Formula; Symmetry; Case; Functional; Remark; Result; expt.
silver gallium telluride (AgGaTe2); I-42d; applied [100]–[001] shear of +2.4%; PET-OMAD-S+D3(BJ) (machine-learned potential); -; "strain energy E_s 1.278 meV per atom; shear stress 0.580 GPa"; -
Al2Sc3YN6; P2/m; -; rVV10; -; average electron effective mass 0.24 m_e; -
NiVBaP2; I-4m2; -0.8% (110) biaxial strain; DFT (r2SCAN); -; "near-Fermi-level density of states (DOS, window half-width ≈ 0.2 eV) 0.333 states/eV per atom; near-E_F spin polarization 54.83 %; largest local spin magnetic moment μ_spin 1.254 μ_B; strain energy E_s 1.257 meV per atom; average in-plane stress (tensile positive) -1.325 GPa"; -
TiIrAgCu; F-43m; on the lattice of TiIrPdCu; r2SCAN+SOC; -; "near-Fermi-level density of states (DOS, window half-width ≈ 0.2 eV) 0.594 states/eV per atom; mean Fermi velocity ⟨v_F⟩ 4.125 10⁵ m/s"; -
FePd2Cu; P4/mmm; -1.5% uniaxial strain along [001]; rev-vdW-DF2; -; "near-Fermi-level density of states (DOS, window half-width ≈ 0.2 eV) 0.708 states/eV per atom; mean Fermi velocity ⟨v_F⟩ 4.214 10⁵ m/s; near-E_F spin polarization -56.87 %; largest local spin magnetic moment μ_spin 2.966 μ_B; strain energy E_s 0.677 meV per atom; uniaxial stress (tension positive) -0.941 GPa"; -
KHClI; Pm; -; hybrid DFT (HSE06); -; "theoretical smallest valence-to-conduction band gap at the same k-point 4.877 eV; Hill-averaged shear modulus G_H 2.50 GPa; Hill Young's modulus E_H 6.54 GPa; Poisson's ratio ν_H in the Hill approximation 0.307; polycrystalline P-wave velocity 2.036 km/s; v_t (polycrystal) 1.075 km/s"; -
Zr2TiHfN; Pmmm; -; DFT (r2SCAN); doubtful; ω_max(Γ) of the simulation cell 545.9 cm^-1; -
Mn2Cd2SSe3; R3m; -; DFT-PBEsol; not the ground state; "near-Fermi-level density of states (DOS, window half-width ≈ 0.2 eV) 0.370 states/eV per atom; near-E_F spin polarization 25.52 %; largest local spin magnetic moment μ_spin 4.265 μ_B"; -
Al3VZr2; R-3m; -; WC; -; "near-Fermi-level density of states (DOS, window half-width ≈ 0.2 eV) 1.016 states/eV per atom; near-E_F spin polarization -2.43 %; largest local spin magnetic moment μ_spin 0.170 μ_B"; -
NaAuBaTeSe; P2; -2.4% uniaxial strain along [010]; DFT-PBEsol; -; volume 31.6 Å³/atom; -
silver aluminum sulfide (AgAlS2); P3m1; -0.75% (11-20) biaxial strain; DFT-PBEsol; -; "lowest ω_opt(Γ) (< 0 if imaginary) 49.49 cm^-1; ε_∞ (isotropic average) 8.032; directionally averaged long-wavelength refractive index 2.834"; unstrained AgAlS2 (chalcopyrite, I-42d): refractive index 2.3
B1 barium oxide; -; -; DFT (r2SCAN); without LO-TO splitting; ω_max(Γ) 105 cm^-1; highest zone-centre phonon 146 cm⁻¹ (infrared TO mode)
Rh3Ni3Sc2B4; Cmmm; -; r2SCAN-L; -; volume 11.7 Å³/atom; -
SnSi2Ge3; Cm; +1% (001) biaxial strain; DFT-PBEsol; -; volume 23.8 Å³/atom; -
CdPd2Pt; P4/mmm; -; hybrid DFT (HSE06); -; near-Fermi-level density of states (DOS, window half-width ≈ 0.2 eV) 0.510 states/eV per atom; -
In2AsPSe6Te2; P1; -; PET-OMat-S (machine-learned potential); -; volume 32.2 Å³/atom; -
AlB2N3; P3m1; -; DFT-PBEsol; without LO-TO splitting; ω_max(Γ) 1158 cm^-1; -
ordered CuGaSe0.5S1.5; C2; -; DFT (r2SCAN); -; "D_calc 4.737 g/cm^3; mean nearest-neighbour distance 2.304 Å; length of lattice vector a 11.93 Å; b 5.380 Å; lattice parameter c 5.400 Å; β angle of the conventional unit cell 116.7 deg"; -
NaAg2AlF6; R-3; -; DFT-PBEsol; -; total (electronic + ionic) dielectric constant 10.1; -
VGa3O7; R3m; +2% (11-20) biaxial strain; DFT-PBEsol; -; "lowest ω_opt(Γ) (< 0 if imaginary) 43.12 cm^-1; ε_∞ (isotropic average) 4.253; directionally averaged long-wavelength refractive index 2.062"; -
ordered Sr0.5Ca1.5Pb3Ga; R3m; in the unit cell of SrCa3Mg6Ga2; DFT-PBEsol; doubtful; near-Fermi-level density of states (DOS, window half-width ≈ 0.4 eV) 0.464 states/eV per atom; -
Ag5Pt; P-62m; -; DFT-PBEsol; -; "near-Fermi-level density of states (DOS, window half-width ≈ 0.2 eV) 0.320 states/eV per atom; Hill-averaged shear modulus G_H 40.71 GPa; Hill Young's modulus E_H 111.3 GPa; second-order elastic constant C11 198.6 GPa; second-order elastic constant C12 120.6 GPa; second-order elastic constant C13 97.61 GPa"; -
NiCaGe; P4/nmm; -; MACE-MPA-0 (machine-learned potential); -; volume 19.7 Å³/atom; -
PtK2S2; Cmc2_1; -; DFT-PBEsol; without LO-TO splitting; ω_max(Γ) 352 cm^-1; -
Fe2NbZr; P4/mmm; -; DFT (r2SCAN); without LO-TO splitting; ω_max(Γ) 233 cm^-1; -
AlGa2P2As; Imm2; +3% biaxial strain parallel to (010), zero out-of-plane strain; DFT-PBEsol; -; lowest ω_opt(Γ) (< 0 if imaginary) 97.36 cm^-1; -
CuCo2Ti3; P-3m1; -; EAM (force field); without LO-TO splitting; ω_max(Γ) 270 cm^-1; -
LiSrAs; P6_3/mmc; -; HISS; -; theoretical band gap 2.18 eV; -
calcite CaCO3; R-3c; at 2.5 GPa; DFT-PBEsol; -; "Hill-averaged shear modulus G_H 33.39 GPa; Hill Young's modulus E_H 89.46 GPa; second-order elastic constant C11 173.9 GPa; second-order elastic constant C12 77.51 GPa; second-order elastic constant C13 72.07 GPa"; "CaCO3 (R-3c) at ambient pressure: shear modulus 32.8 GPa (Brillouin spectroscopy), Young's modulus 88.3 GPa (polycrystal, pressed powder compact, 8 um particles, extrapolated to zero porosity, beam bending); CaCO3 (calcite, R-3c) at ambient pressure: C11 144 GPa, C12 53.9 GPa, C13 51.1 GPa"
lead metastannate (PbSnO3); R-3; -; DFT (r2SCAN); without LO-TO splitting; ω_max(Γ) 642 cm^-1; -
AlAgAu2; P4/mmm; -; MS1; doubtful; mean Fermi velocity ⟨v_F⟩ 9.802 10⁵ m/s; -
GaAu2AgBa; I-4m2; -; DFT (LDA); -; near-Fermi-level density of states (DOS, window half-width ≈ 0.2 eV) 0.391 states/eV per atom; -